First-principles data

Calculations on MgCu2SnSSe3 [Cm] with MACE-MPA-0 (machine-learned potential) yield a lowest optical phonon at the zone centre (negative if imaginary) of 58.44 cm⁻¹.
With rVV10, we obtain for Hf3S3Se2Te [P3m1] a lowest optical phonon at the zone centre (negative if imaginary) of 18.06 cm⁻¹.
With r²SCAN, we obtain for LaTiC [Pmmn] an electron-phonon coupling constant λ of 0.855 and an electrons' mean free path at 300 K of 1.954 nm.
Calculations on Sr2CaAl [P4mm] with HSE yield a volume of 40 Å³/atom.
Calculations on Cd2TiSe2S2 [Fmm2] with PET-OMAD-S (machine-learned potential) (remark: without LO-TO splitting) yield a highest zone-center phonon frequency of 418 cm-1.
With LDA, we obtain for BaSrW2O8 [I-4] (remark: doubtful) a hole mass (harmonic mean over directions) of 2.381 m_e.
Calculations on In3GaSe2S2 [R3m] (ε_biax = +1% in the (0001) plane) with PET-OMat-S+D3(BJ) (machine-learned potential) yield a volume of 27 Å³/atom.
Calculations on Fe5NiGa2 [I4/mmm] (-2% biaxial strain in the (100) plane) with r2SCAN+rVV10 yield a density of states within about 0.2 eV of the Fermi level of 0.511 states/eV per atom, a spin polarisation near the Fermi level of -62.24 %, a largest spin moment on one atom of 2.644 μB, an energy relative to the unstrained cell of 11.96 meV/atom and a mean in-plane stress, positive in tension of -8.469 GPa.
Calculations on Sb4AlP4As [I-4m2] with PET-OMAD-S (machine-learned potential) yield a lowest optical phonon at the zone centre (negative if imaginary) of -58.83 cm⁻¹.
With r²SCAN, we obtain for NbMn4Al [F-43m] a density of 6.036 g/cm³, a mean distance to the nearest neighbour of 2.676 Å, a lattice constant a of 7.203 Å and a mean distance from the Al site to its 16 nearest neighbours of 3.022 Å.
With AM05, we obtain for Sn3Ge2 [Imm2] a density of states within about 0.2 eV of the Fermi level of 0.100 states/eV per atom.
Calculations on BeCdSe2 [P-4m2] with r²SCAN yield a lowest optical phonon at the zone centre (negative if imaginary) of 78.62 cm⁻¹, a mean electronic relative permittivity of 6.138, a long-wavelength refractive index (mean over directions) of 2.478 and a birefringence (extraordinary less ordinary index) of 0.074.
Measurements on ZnS (α (hexagonal), P63mc) at ambient pressure find a density of 4.09 g/cm³ (theoretical density). With r²SCAN, we obtain for zinc(II) sulfide [P63mc] (at 5 GPa) a lattice constant a of 3.739 Å, a lattice constant c of 42.78 Å, a density of 4.373 g/cm³, a mean distance to the nearest neighbour of 2.290 Å, a shortest distance from S to its first shell of neighbours of 2.289 Å and a longest distance from S to its first shell of neighbours of 2.294 Å.
With r2SCAN+rVV10, we obtain for Li2TlAsTe4 [I-42m] (remark: doubtful: it includes the strain energy of another functional's geometry) a formation energy of -0.4 eV/atom.
Calculations on In2Al4Se5S [Cm] with HSE06+D3(BJ) yield a shear modulus (Hill average) of 17.08 GPa, a Young's modulus (Hill average) of 43.31 GPa, a highest zone-centre vibration of the computed cell of 458.9 cm⁻¹, an energy of mixing from InAl2S3 and InAl2Se3 in the C2/m structure of -3.523 meV/atom and a Poisson's ratio (Hill average) of 0.268.
With PET-OMat-S (machine-learned potential), we obtain for HfZrMoCu [F-43m] a volume of 18 Å³/atom.
With vdW-DF-cx, we obtain for Ti3CuRh2 [P4/mmm] a density of states within about 0.2 eV of the Fermi level of 1.121 states/eV per atom.
With r²SCAN, we obtain for W3Mo5 [P-4m2] a resistivity from phonons at 300 K (in the basal plane) of 6.798 μΩ cm, a resistivity from phonons at 300 K (along c) of 6.775 μΩ cm, an electron-phonon coupling constant λ of 0.331 and an electrons' mean free path at 300 K of 13.36 nm.
Experiment gives unstrained HgTe (F-43m) a band gap of 0 eV (a semimetal, at an unstated temperature). With DD-r2SCANH, we obtain for cinnabar-type mercuric telluride (ε_biax = +2% in the (11-20) plane) a computed smallest direct gap of 1.744 eV.
Calculations on LaCuO3 [R-3c] with r²SCAN yield a lowest optical phonon at the zone centre (negative if imaginary) of 55.22 cm⁻¹.
Calculations on Cd2Mg5O7 [R3m] with r²SCAN yield an elastic Debye temperature of 420.3 K.
With PET-OMat-S (machine-learned potential), we obtain for FeVF6 [Fm-3m] (remark: not the ground state) a bulk modulus of 103 GPa.
Calculations on HfRhPtAu [Pmmm] with LDA yield a lowest optical phonon at the zone centre (negative if imaginary) of 108.8 cm⁻¹.
Measurements on RbH (Fm-3m) find an optical gap of 4.91 eV (at an unstated temperature, by optical transmission). Calculations on RbH [R3m] with M06-2X yield a computed band gap of 5.7 eV.